{"formula": "CrCoCl4", "sg": "Cmmm", "case": "at a pressure of 2 GPa", "xc": "LDA", "net magnetization [μB per atom]": 0.17}
{"formula": "InCuO", "sg": "Cmme", "xc": "PBE", "remark": "doubtful: the average over energy may be far from the value at the Fermi level itself, and can even change the other way", "DOS within ~0.4 eV of E_F [states/eV per atom]": 0.140}
{"formula": "GeC2O6", "sg": "C2", "xc": "PBE", "lowest zone-centre optic mode frequency (negative when imaginary) [cm^-1]": 149.1}
{"formula": "rhombohedral Bi2Se3", "case": "(0001)-plane biaxial strain: +1%", "xc": "optB88-vdW", "calculated band-gap energy [eV]": 0.22, "measured": "Bi2Se3 (layered, ambient-pressure phase, R-3m): band gap = 0.16 eV (optical)"}
{"formula": "Cd3ZnS4", "sg": "Cm", "xc": "MACE-MPA-0 (machine-learned potential)", "cell volume per atom [Å3/atom]": 24.6}
{"formula": "Bi2FeAlSe6", "sg": "R3", "xc": "PBEsol", "remark": "doubtful", "calculated band-gap energy [eV]": 0.00}
{"formula": "Si5GeN8", "sg": "Pm", "xc": "PBEsol", "lattice parameter a [Å]": 7.677, "b-axis lattice constant [Å]": 2.938, "cell length c [Å]": 7.701, "calculated density [g cm⁻³]": 3.581, "average nearest-neighbor distance ⟨d_NN⟩ [Å]": 1.742, "conventional unit cell angle β [deg]": 119.8}
{"formula": "KRb3Ni2O4", "sg": "Amm2", "case": "(001)-plane biaxial strain: -2.4%", "xc": "PBE", "maximum spin magnetic moment on a single atom [μ_B]": 1.182, "elastic strain energy [meV per atom]": 3.631, "average in-plane normal stress (+ tensile, − compressive) [GPa]": -1.095}